LDA gives orthorhombic PbO in Pnma (at 2 GPa) a calculated minimum vertical band gap of 1.602 eV. In the lab, PbO (P4/nmm) at ambient pressure shows a smallest direct gap of 2.84 eV (300 K, optical absorption).
HSEsol gives orthorhombic GeSiO$_4$ in Cmmm (at 16 GPa) a calculated minimum vertical band gap of 5.960 eV.
optB88-vdW predicts that trigonal HgZn$_7$S$_7$Se in P3m1 has a calculated minimum vertical band gap of 0.356 eV.
HSE06 predicts that beta-Si3N4 in P63/m has a calculated minimum vertical band gap of 6.023 eV. In the lab, Si3N4 (cubic spinel, Fd-3m) shows a band gap of 4.8 eV (powder, soft X-ray absorption and emission spectroscopy).
HSEsol predicts that tetragonal Sc$_7$GaN$_8$ in I4/mmm has a calculated minimum vertical band gap of 1.053 eV.
r2SCAN-L gives monoclinic GeSi$_3$ in C2/m a calculated minimum vertical band gap of 1.099 eV.
SOGGA11-X gives InGaAl2N4 in P-42m a calculated minimum vertical band gap of 5.061 eV.
HSE06 predicts that Cu4TiSe4 in I-42m has a calculated minimum vertical band gap of 2.462 eV. In experiments on Cu4TiSe4 (cubic, sulvanite-related 2x2x2 superstructure, F-43c), the smallest direct gap is 1.31 eV (powder, diffuse reflectance).